DFT results

Formula  Space group  Case  Method  Remark  Result  experiment
LiKS  P-6m2  -  PBEsol  -  cell volume per atom 22.3 A^3/atom  -
MgScCuZn  F-43m  -  SevenNet-l3i5 (machine-learned potential)  -  G_VRH 29.35 GPa; Young's modulus (Voigt–Reuss–Hill average) 78.58 GPa; elastic modulus C11 107.6 GPa; elastic modulus C12 67.82 GPa; elastic modulus C44 38.11 GPa; ν (Hill average) 0.339  -
KNbO3  Amm2  -1.2% biaxial strain in the (001) plane  revTPSS  -  cell volume per atom 12.9 A^3/atom  unstrained KNbO3 (Amm2): volume = 12.94 Å³/atom (diffraction)
SnMg2GeP4  I-4  -  PBEsol  -  elastic modulus C33 80.11 GPa; elastic modulus C44 40.09 GPa; ν (Hill average) 0.310; longitudinal wave velocity of the polycrystalline aggregate 5.607 km/s; vt (polycrystal) 2.942 km/s; ΘD (elastic) 342.7 K  -
ScInRb2S4  P-3m1  -  r²SCAN0  -  cell volume per atom 24.5 A^3/atom  -
AlAg2Ti  Fm-3m  -  mBEEF  -  cell volume per atom 16.3 A^3/atom  -
ZnK2RbCsAs2  R3m  -  r2SCAN  -  cell volume per atom 40.3 A^3/atom  -
elemental sulfur  Cmcm  -  r²SCAN+D3(BJ)  without LO-TO splitting  maximum zone-center phonon frequency (no LO-TO splitting) 747 cm^-1  S (orthorhombic S8, Fddd): highest zone-centre phonon = 470 cm⁻¹ (powder, Raman)